Computed values

- ordered Ge0.125Si0.875 (P-43m, No. 215), uniaxial strain ε = +1% along [111]: MACE-MPA-0 (machine-learned potential) elastic strain energy 0.937 meV atom⁻¹, uniaxial stress σ (positive in tension) 1.468 GPa
- TiMoN (Imma, No. 74): r2SCAN mean atomic volume 12.0 Å³ per atom
- BaZrPCl (R3m, No. 160): PBE density of states N(E) averaged over approximately E_F ± 0.2 eV 0.423 states/eV per atom, ⟨v_F⟩ 2.896 10⁵ m/s
- In2SbBi (R3m, No. 160), (0001) plane strained biaxially by -1.6%: PBE+D3(BJ) elastic strain energy 4.648 meV atom⁻¹, average in-plane stress (tensile positive) -1.275 GPa
- hexagonal close-packed titanium, [0001]–[1-100] shear strain: +5.4%: revPBE (remark: doubtful: differences from other cells or methods may come from unequal k-meshes, smearings or other settings; without LO-TO splitting) highest optical phonon frequency at Γ 184 cm⁻¹
- MnGeS2 (C2/m, No. 12): PBE Ge-site bond length averaged over the 6 nearest neighbours 2.714 Å
- Sc2TaBiN4 (P-6m2, No. 187): PW91 density of states N(E) averaged over approximately E_F ± 0.2 eV 0.278 states/eV per atom
- TiGeO4 (Cmmm, No. 65), P = 5 GPa: MACE-MPA-0 (machine-learned potential) shear modulus (VRH average) 115.0 GPa, E_VRH 293.0 GPa
- ZrSnSi2O8 (Immm, No. 71), (001) plane strained biaxially by -4.5%: HSE06@PBE calculated min. direct gap 5.519 eV
- Au3CuSn4 (C2/m, No. 12), (001) plane strained biaxially by +1%: optB88-vdW mean atomic volume 23.1 Å³ per atom
- ordered Zr0.75Hf0.25O2 (P-4m2, No. 115): GW (G₀W₀@PBE) calculated min. direct gap 5.729 eV
- scandium arsenide (ScAs) (F-43m, No. 216): MACE-MPA-0 (machine-learned potential) ΔE relative to the B1 phase 482.7 meV atom⁻¹
- ScCuS2 (P3m1, No. 156), uniaxial strain ε = -0.8% along [0001]: PBEsol calculated electronic band gap 0.79 eV; vs experimental value: unstrained ScCuS2 (P3m1): band gap 2.05 eV (powder, diffuse reflection spectroscopy)
- purple plague (AuAl2), uniaxial strain ε = -0.5% along [111]: r2SCAN mean atomic volume 18.1 Å³ per atom; vs experimental value: unstrained AuAl2 (Fm-3m): volume 18.00 Å³/atom (diffraction)
- half-Heusler ScAuSn (F-43m): r2SCAN ν_H 0.284, polycrystalline longitudinal sound velocity 4.357 km/s, transverse sound velocity v_t of the polycrystalline aggregate 2.394 km/s, θ_D^el 281.4 K
- GeFe2O4 (Fd-3m, No. 227), AFM, alternating (001) planes: PBEsol magnetization M 0.00 μB/atom
- In2GeSiO7 (Cm, No. 8): PBE CBM effective mass 0.29 mₑ
- CaY2CrO6 (R-3, No. 148): revPBE mean atomic volume 13.2 Å³ per atom
- ZrTi3Mo4Si8 (C2, No. 5): MACE-MPA-0 (machine-learned potential) (remark: doubtful: it relaxed to a cell whose proportions differ from the given one's by over 8%) E_f -0.38 eV per atom
- matlockite-type BaFCl (P4/nmm), +2.4% biaxial strain in the (001) plane: PBE+D3(BJ) calculated electronic band gap 5.52 eV
- Sc4InBP6 (P3m1, No. 156): PBEsol E_f -0.52 eV per atom
- InAgCu2 (P-3m1): SCAN mean atomic volume 15.9 Å³ per atom
- HfCoSi4 (Amm2), on the lattice of HfTiSi4: PW91 density of states N(E) averaged over approximately E_F ± 0.2 eV 0.555 states/eV per atom
- ordered In0.5Ga0.5N (P-4m2, No. 115): PBE mean atomic volume 13.8 Å³ per atom